BaSe [I4/mmm], v_Ba⁰, under -0.75% of biaxial strain in the (001) plane, 32-atom cell by LDA => calculated widest band gap in the vicinity of the Fermi level 2.342 eV, calculated E_gap (HOMO-LUMO) 0.000 eV; vs measured: undoped BaSe (Fm-3m): band gap = 3.7 eV
HfZrSi2O8 [I-4], Hf_Si⁰ (site 2 of 2), 24-atom cell by HSE => calculated widest band gap in the vicinity of the Fermi level 6.157 eV, calculated E_gap (HOMO-LUMO) 6.157 eV
CdIn2Se4 [P-42m], S_Se, 1 in 16 by GGA-PBEsol => calculated widest band gap in the vicinity of the Fermi level 0.870 eV, calculated E_gap (HOMO-LUMO) 0.870 eV; vs measured: undoped CdIn2Se4 (P-42m): band gap = 1.55 eV (photocurrent spectral response in a photoelectrochemical cell)
mawbyite (H2PbFe2As2O10), Pt_Fe, 16.7% Pt by GGA-PBE (remark: not the ground state) => calculated widest band gap in the vicinity of the Fermi level 0.202 eV, calculated E_gap (HOMO-LUMO) 0.036 eV
BSbO4 [I-4], Li_i⁰, 24-atom cell by HSE (remark: doubtful) => calculated widest band gap in the vicinity of the Fermi level 1.482 eV
Zn3TeO6 [R3] by HSE => calculated widest band gap in the vicinity of the Fermi level 3.250 eV, calculated E_gap (HOMO-LUMO) 3.250 eV
wurtzite AlP [P63mc], neutral Al vacancy, 36-atom cell by r²SCAN (remark: doubtful: the moment doesn't fit the electron count, so bands are partly filled on this k-mesh) => calculated widest band gap in the vicinity of the Fermi level 1.849 eV, calculated E_gap (HOMO-LUMO) 0.000 eV; vs measured: undoped AlP (zincblende, F-43m): band gap = 2.42 eV (300 K, indirect)
GeBiSbTe4 [R3m], v_Sb⁰, 28-atom cell by rev-vdW-DF2 => calculated widest band gap in the vicinity of the Fermi level 0.247 eV, calculated E_gap (HOMO-LUMO) 0.000 eV; vs measured: undoped GeBiSbTe4 (trigonal, R-3m): band gap = 0.2 eV
Cs2AgAlCl6 [Fm-3m] by PBE+D3(BJ) => calculated widest band gap in the vicinity of the Fermi level 2.166 eV, calculated E_gap (HOMO-LUMO) 2.166 eV
Na3LiI4 [P-43m], neutral Cu interstitial, 32-atom cell by HSE => calculated widest band gap in the vicinity of the Fermi level 3.067 eV, calculated E_gap (HOMO-LUMO) 0.654 eV, net spin magnetic moment per cell 1 Bohr magnetons, maximum site-projected spin moment 0.207 Bohr magnetons
AgAlO2 [P63/mmc] by PW91 => calculated widest band gap in the vicinity of the Fermi level 1.627 eV, calculated E_gap (HOMO-LUMO) 1.627 eV; vs measured: AgAlO2 (Pna21): band gap = 2.83 eV
2H-CuGaO2, under -1% of biaxial strain in the (0001) plane by GGA-PBEsol => calculated widest band gap in the vicinity of the Fermi level 0.793 eV, calculated E_gap (HOMO-LUMO) 0.793 eV; vs measured: unstrained CuGaO2 (delafossite): optical gap = 3.6 eV (direct absorption edge)
Ge5Si [P3m1], neutral Ge-on-Si antisite, 24-atom cell by HSE (remark: doubtful: the step to a band edge, which was taken from another method's bands, may not hold here) => calculated widest band gap in the vicinity of the Fermi level 0.947 eV, calculated E_gap (HOMO-LUMO) 0.947 eV
HfZr3O8 [Pmm2], neutral O vacancy (site 1 of 6), 24-atom cell by LDA => calculated widest band gap in the vicinity of the Fermi level 2.679 eV, calculated E_gap (HOMO-LUMO) 0.847 eV
CuAu-ordered InAlAs2 [P-4m2] by HSE06@PBE => calculated widest band gap in the vicinity of the Fermi level 1.378 eV, calculated E_gap (HOMO-LUMO) 1.378 eV
α-LiAlO2 [R-3m], under -0.75% of biaxial strain in the (0001) plane ({111} on the underlying cubic axes) by GGA-PBE => calculated widest band gap in the vicinity of the Fermi level 6.688 eV, calculated E_gap (HOMO-LUMO) 6.688 eV